DFT results

AlInN4Sc2 (space group P2/m, No. 10), (010) in-plane biaxial strain of -1% by LDA (VWN) -> theoretical smallest valence-to-conduction band gap at the same k-point 1.404 eV
scandium tantalate (space group Cmmm, No. 65) by r2SCAN meta-GGA (remark: doubtful) -> average electron effective mass 0.88 mₑ
Sn3C (space group R3m) by GGA-PBE -> formation energy per atom 0.53 eV atom⁻¹
BiO6Sr2Ta (space group Pmm2, No. 25) by HSE06 hybrid DFT -> theoretical smallest valence-to-conduction band gap at the same k-point 3.170 eV
GeSi7 (space group Pm) by DFT-LDA -> bulk modulus B0 94 GPa
BST50 (space group Fm-3m, No. 225) by GGA-PBE -> V/N 12.6 Å^3/atom
SnGeS2Se2 (space group Pm), +0.8% uniaxial strain along [001] by DFT-LDA -> lowest ω_opt(Γ) (< 0 if imaginary) 75.92 cm-1
CsCrS2 (space group R-3m) by MACE-MPA-0 (machine-learned potential) -> Hill-averaged shear modulus GH 30.29 GPa, VRH-averaged elastic modulus E 75.67 GPa, elastic stiffness c11 98.49 GPa, elastic stiffness c12 30.76 GPa, elastic stiffness c13 25.37 GPa, elastic stiffness c33 93.32 GPa
I2MoP2W (space group P-6m2, No. 187), pressurized to 2 GPa by PBE+D3(BJ) -> lattice constant a 3.299 Å, cell length c 12.09 Å, ρ 8.680 g/cm³, average nearest-neighbor distance 2.603 Å, shortest Mo nearest-neighbour distance 2.421 Å, largest Mo–ligand distance in the first coordination shell 2.421 Å
In2Ga3Sb5 (space group R3m), +1% biaxial strain in the (0001) plane by GGA-PBE -> lattice constant a 4.563 Å, cell length c 55.05 Å, ρ 5.258 g/cm³, average nearest-neighbor distance 2.736 Å, shortest Ga nearest-neighbour distance 2.693 Å, largest Ga–ligand distance in the first coordination shell 2.762 Å
Al2Cu (space group P-3m1, No. 164), (0001) in-plane biaxial strain of +1.2% by GGA-PBE -> theoretical E_gap 0.00 eV [lab value: unstrained Al2Cu (Al2Cu type, I4/mcm): band gap = 0 eV (a metal, no gap)]
Li3P (space group Fm-3m) by GGA-PBE -> bulk modulus B0 45 GPa [lab value: Li3P (hexagonal Na3As-type, P63/mmc): bulk modulus = 30 GPa (powder, 300 K, XRD pressure-volume data)]
CdPbSi (space group P63/mmc) by PET-MAD-S 1.6 (machine-learned potential) -> V/N 23.5 Å^3/atom
alpha-germanium telluride (space group R3m, No. 160), (0001) in-plane biaxial strain of +3% by GGA-PBEsol -> V/N 27.0 Å^3/atom [lab value: unstrained GeTe (Fm-3m): volume = 27.16 Å³/atom (diffraction)]
silica (space group C2, No. 5), uniaxial strain ∥ [010]: -3% by non-SCC DFTB (tight binding) -> energy relative to the unstrained structure 3.441 meV/atom, tension-positive uniaxial stress -2.203 GPa
Bi2GeTe4, isolated sheet, uniaxial strain of -1.6% in the sheet plane, transverse to the shortest primitive vector by PW91 -> theoretical smallest valence-to-conduction band gap at the same k-point 1.156 eV